Benchmark for C8H7BaNO5 (P-1)

Volume. Calculations give 10.04 Å³/atom with r²SCAN+rVV10. Experiment gives 10.49 Å³/atom (295 K, diffraction).